Computed values

crystal & symmetry & case & experimental value & method & remark & result \\
\hline
Mo8Cr & I4/mmm & -1% biaxial strain in the (001) plane & - & r2SCAN meta-GGA & - & lattice constant a 9.263 Å; lattice constant c 3.144 Å; density 10.09 g/cm³; mean distance to the nearest neighbour 2.667 Å; shortest distance from Mo to its first shell of neighbours 2.657 Å; longest distance from Mo to its first shell of neighbours 3.144 Å \\
Cs2Cu2ZrTe4 & P2 & C222 order with 50% unlike pairs & - & r2SCAN meta-GGA & - & lattice constant a 6.258 Å; lattice constant b 6.325 Å; lattice constant c 8.470 Å; density 5.300 g/cm³; mean distance to the nearest neighbour 2.947 Å \\
tetradymite-type Sb2SeTe2 & R-3m & -2% biaxial strain in the (11-20) plane & unstrained Sb2SeTe2 (rhombohedral tetradymite, R-3m): a = 4.178, c = 29.896 Å (300 K, hexagonal setting, powder XRD) & r2SCAN+D3(BJ) & - & lattice constant a 4.144 Å; lattice constant c 29.70 Å; density 6.417 g/cm³; mean distance to the nearest neighbour 2.958 Å; shortest distance from Te to its first shell of neighbours 2.954 Å; longest distance from Te to its first shell of neighbours 2.976 Å \\
beta-Y2NCl3 & C2/m & uniaxial strain ∥ [010]: +1.2% & - & r2SCAN meta-GGA & - & lattice constant a 15.69 Å; lattice constant b 3.871 Å; lattice constant c 10.49 Å; density 3.591 g/cm³; mean distance to the nearest neighbour 2.507 Å; shortest distance from N to its first shell of neighbours 2.234 Å \\
C8H16N2O8S2 & P-1 & uniaxial strain ∥ [001]: -0.5% & C8H16N2O8S2 (P-1): a = 5.275, b = 6.651, c = 10.44 Å (single crystal, 295 K, single-crystal X-ray diffraction, on the paper's own axes) & HSE06+D3 & - & lattice constant a 5.257 Å; lattice constant b 6.536 Å; lattice constant c 10.38 Å; density 1.697 g/cm³; mean distance to the nearest neighbour 1.141 Å; shortest distance from S to its first shell of neighbours 1.337 Å \\
Ag9 Cu1 & Pmmm & - & - & r2SCAN meta-GGA & doubtful: the k-mesh, or the interpolation on it, may be too coarse & lattice constant a 2.952 Å; lattice constant b 3.828 Å; lattice constant c 14.84 Å \\
Al4 Co1 Cu3 Ta4 & Amm2 & under 10 GPa pressure & - & r2SCAN meta-GGA & - & lattice constant a 7.893 Å; lattice constant b 4.933 Å; lattice constant c 8.348 Å; density 11.05 g/cm³; mean distance to the nearest neighbour 2.501 Å; shortest distance from Co to its first shell of neighbours 2.344 Å \\
Au2 Ca2 Cu3 & C2/m & uniaxial strain ∥ [001]: -1.2% & - & r2SCAN meta-GGA & - & lattice constant a 10.04 Å; lattice constant b 4.425 Å; lattice constant c 6.339 Å; density 8.396 g/cm³; mean distance to the nearest neighbour 2.664 Å; shortest distance from Cu to its first shell of neighbours 2.480 Å \\
Sr2Au3Ag4 & Fmmm & +1.5% uniaxial strain along [001] & - & r2SCAN meta-GGA & - & lattice constant a 5.544 Å; lattice constant b 9.660 Å; lattice constant c 14.69 Å; density 10.11 g/cm³; mean distance to the nearest neighbour 2.883 Å; shortest distance from Sr to its first shell of neighbours 3.268 Å \\
B19 MoIr & Pmma & - & a = 4.429, b = 2.752, c = 4.804 Å (diffraction, on the paper's own axes) & r2SCAN meta-GGA & - & lattice constant a 4.433 Å; lattice constant b 2.763 Å; lattice constant c 4.831 Å; density 16.17 g/cm³; mean distance to the nearest neighbour 2.716 Å; shortest distance from Ir to another atom 2.716 Å \\
Ca1 O4 Ru1 & I41/amd & - & - & r2SCAN meta-GGA & - & lattice constant a 7.377 Å; lattice constant c 6.527 Å; density 3.837 g/cm³; mean distance to the nearest neighbour 1.872 Å; shortest distance from Ru to its first shell of neighbours 1.771 Å; longest distance from Ru to its first shell of neighbours 1.771 Å \\
K1 O3 Ru1 & P21/c & (001)-plane biaxial strain: -0.5% & - & HSE06 hybrid DFT & - & lattice constant a 7.229 Å; lattice constant b 5.420 Å; lattice constant c 11.58 Å; density 3.118 g/cm³; mean distance to the nearest neighbour 1.956 Å; shortest distance from O to its first shell of neighbours 1.714 Å \\
Ag1 P1 S1 & Pnma & under 2 GPa pressure & - & HSE06 hybrid DFT & - & lattice constant a 11.91 Å; lattice constant b 3.485 Å; lattice constant c 5.855 Å; density 4.670 g/cm³; mean distance to the nearest neighbour 2.172 Å; shortest distance from P to its first shell of neighbours 2.051 Å \\
LiNbO3-type TiMnO3 & - & (0001)-plane biaxial strain: -1.6% & unstrained TiMnO3 (II, R3c): a = 5.205, c = 13.699 Å (298 K); unstrained TiMnO3 (LiNbO3 structure (TiMnO3-II), R3c): density 4.68 g/cm³ & r2SCAN meta-GGA & - & lattice constant a 5.093 Å; lattice constant c 14.02 Å; density 4.771 g/cm³; mean distance to the nearest neighbour 1.906 Å; shortest distance from Mn to its first shell of neighbours 2.068 Å; longest distance from Mn to its first shell of neighbours 2.223 Å \\
Ge3 Si1 & Imm2 & - & - & DFT (PBEsol) & - & lattice constant a 3.964 Å; lattice constant b 13.05 Å; lattice constant c 6.847 Å; density 4.611 g/cm³; mean distance to the nearest neighbour 2.413 Å \\
Al5 Cu3 Ru1 & I-4m2 & - & - & r2SCAN meta-GGA & - & lattice constant a 3.969 Å; lattice constant c 17.63 Å; density 5.102 g/cm³; mean distance to the nearest neighbour 2.426 Å \\
MoReSe4 & P-6m2 & - & - & rev-vdW-DF2 & - & lattice constant a 3.306 Å; lattice constant c 12.85 Å; density 8.166 g/cm³; mean distance to the nearest neighbour 2.537 Å \\
PbZrO3 & R-3c & - & PbZrO3 (Pbam): density 8.3 g/cm³ & HSE06 hybrid DFT & - & lattice constant a 5.850 Å; lattice constant c 14.24 Å; density 8.176 g/cm³; mean distance to the nearest neighbour 2.189 Å; shortest distance from O to its first shell of neighbours 2.097 Å; longest distance from O to its first shell of neighbours 2.097 Å \\
Au2 Ni2 O11 V2 & C2/m & - & - & PBE+U & - & lattice constant a 14.66 Å; lattice constant b 3.388 Å; lattice constant c 10.49 Å; β of the conventional cell 125.1 ° \\
S4 Se2 Sn2 Zr1 & Cm & uniaxial strain ∥ [010]: +0.8% & - & HSE06+D3 & - & lattice constant a 13.84 Å; lattice constant b 3.733 Å; lattice constant c 9.044 Å; density 4.566 g/cm³; mean distance to the nearest neighbour 2.568 Å; shortest distance from Se to its first shell of neighbours 2.647 Å \\
LaV4Cu3O12 & C2/m & - & - & PBE+U & - & lattice constant a 10.58 Å; lattice constant b 7.461 Å; lattice constant c 7.464 Å; β of the conventional cell 134.7 ° \\
Mo3 Pt2 W3 & P-4m2 & - & - & r2SCAN meta-GGA & - & lattice constant a 3.969 Å; lattice constant c 7.891 Å; density 16.42 g/cm³; mean distance to the nearest neighbour 2.797 Å; shortest distance from Mo to its first shell of neighbours 2.796 Å; longest distance from Mo to its first shell of neighbours 2.806 Å \\
LaY2B6 & R-3m & +2% biaxial strain in the (0001) plane & - & r2SCAN meta-GGA & - & lattice constant a 5.910 Å; lattice constant c 11.83 Å; density 5.313 g/cm³; mean distance to the nearest neighbour 2.124 Å; shortest distance from Y to its first shell of neighbours 2.763 Å; longest distance from Y to its first shell of neighbours 2.765 Å \\
Pt5 S1 Se4 Te5 & P3m1 & (0001)-plane biaxial strain: +1% & - & r2SCAN+D3(BJ) & - & lattice constant a 3.927 Å; lattice constant c 24.98 Å; density 9.762 g/cm³; mean distance to the nearest neighbour 2.607 Å; shortest distance from Se to its first shell of neighbours 2.557 Å; longest distance from Se to its first shell of neighbours 2.591 Å \\